DFT results

| crystal | symmetry | system | theory | remark | result | experiment |
|---|---|---|---|---|---|---|
| Ta2O5 | Cmmm | Mo replacing Ta, 25% Mo | HSE06 | doubtful | theoretical widest DOS gap near the Fermi level E_F 1.062 eV | undoped Ta2O5 (phase not stated): band gap = 3.9 eV |
| TlGeSbBr6 | P312 | - | r²SCAN | - | cell volume per atom 36.4 Å3/atom | - |
| GeSiCSn | Pmm2 | (100) surface, 12.6 Å film | r²SCAN | - | theoretical energy band gap 0.00 eV | - |
| CuAgCo2 | R-3m | (11-20) slab, 3.9 Å film | r²SCAN | - | average nearest-neighbor distance ⟨d_NN⟩ 2.387 Å; geometric slab thickness excluding atomic radii 3.004 Å; shortest interatomic distance 2.112 Å | - |
| Nb4TaGe3 | I4/mcm | - | r2SCAN+D3(BJ) | - | electronic density of states near the Fermi level (within about 0.4 eV) 0.494 states/eV per atom | - |
| ZrY5Sb6 | C2/m | (010) slab, 12.8 Å film | HSE06 | doubtful: it includes the strain energy of another functional's geometry | γ_surf 1.08 J/m2 | - |
| Tl5Cl3Br2 | C2/m | (010) surface, 8.8 Å film | vdW-DF2 | doubtful: it includes the strain energy of another functional's geometry | γ_surf 0.22 J/m2 | - |
| Ni2MgSi2 | I4/mmm | (100) slab, 9.5 Å film | HSE12s | - | electronic density of states near the Fermi level (within about 0.2 eV) 0.302 states/eV per atom | - |
| NiFr2Cl6 | Fm-3m | (110) slab, 14.5 Å film | GGA-PBEsol | - | electron affinity χ 5.92 eV | - |
| tetragonal WSrO4 | - | (101) slab, 9.8 Å film | r²SCAN | - | theoretical energy band gap 5.14 eV | - |
| Ca6ZrSe8 | Fm-3m | - | r²SCAN | - | unit-cell edge length a 11.78 Å | - |
| SrMg4Ga2 | Cmmm | - | LDA | doubtful: it includes the strain energy of another functional's geometry | heat of formation -0.25 eV/atom | - |
| Sn3Hf5 | P6_3/mcm | Sc replacing Hf (8-fold site), 1 in 20 | r²SCAN | - | unit-cell edge length a 8.400 Å; unit cell dimension c 5.719 Å; average distance from the dopant site to its 8 nearest neighbors 2.928 Å; per-atom volume change ΔV/V_0 0.044 % | - |
| AuY | Cmcm | (100) slab, 7.4 Å film | PET-OMat-S (machine-learned potential) | - | γ_surf 0.99 J/m2 | - |
| CuAg2Au5 | C2/m | neutral Ag-on-Au antisite defect (next to 8 Au and 4 Cu), 32-atom cell | r2SCAN+SOC | - | electronic density of states near the Fermi level (within about 0.4 eV) 0.285 states/eV per atom | - |
| SrH2S2 | P-3m1 | isolated sheet, 1 layer | HSEsol | - | theoretical minimum vertical band gap 4.894 eV; harmonic average of the effective mass of holes over crystal directions 0.823 m_0 | - |
| WC-type NbN | P-6m2 | Sc replacing Nb, 1 in 18 | r2SCAN+SOC | - | electronic density of states near the Fermi level (within about 0.4 eV) 0.272 states/eV per atom | - |
| Pt2VS4Te2 | P-1 | neutral Te-on-vanadium antisite defect, 36-atom cell, from the pure elements | rVV10 | - | E_f 2.16 eV | - |
| Ni3Co3Fe | P6_3/m | (0001) slab, 10.0 Å film | r²SCAN | - | electron work function 4.97 eV | - |
| PtTiHfS6 | P3m1 | neutral native Pt interstitial, 36-atom cell | HSE06+D3 | - | maximum change in position of a host atom 0.346 Å | - |
| In8P6AsSb | Pm | neutral In interstitial, 32-atom cell, from the pure elements | r2SCAN+SOC | doubtful: it includes the strain energy of another functional's geometry | E_f 3.23 eV | - |
| Sc2Se3 | Fddd | - | HSE06 | - | unit-cell edge length a 7.728 Å; unit-cell parameter b 10.88 Å; unit cell dimension c 23.06 Å; crystallographic density D_x 4.481 g/cc; average nearest-neighbor distance ⟨d_NN⟩ 2.684 Å; shortest interatomic distance 2.682 Å | a = 7.668, b = 10.846 Å (diffraction cell quoted from ICSD 651804, on the paper's own axes), density = 4.55 g/cm³ (Sc2S3 type, orthorhombic, 298 K) |
| beta-Mg2Si | - | neutral vacant Si site, 48-atom cell | HSE06 | doubtful: a hybrid seldom loses a moment, so this one has probably kept a false state from its start | theoretical widest DOS gap near the Fermi level E_F 0.706 eV; theoretical HOMO-LUMO energy gap ΔE_HL 0.000 eV; M_tot per cell 0.000 μ_B; largest on-site spin moment 0.000 μ_B | undoped Mg2Si (antifluorite, Fm-3m): band gap = 0.77 eV (0 K) |
| Zn2AgPd8 | C2/m | neutral vacant Pd site (site 2 of 4), 33-atom cell, from the pure elements | GGA-PBEsol | - | E_f 1.31 eV | - |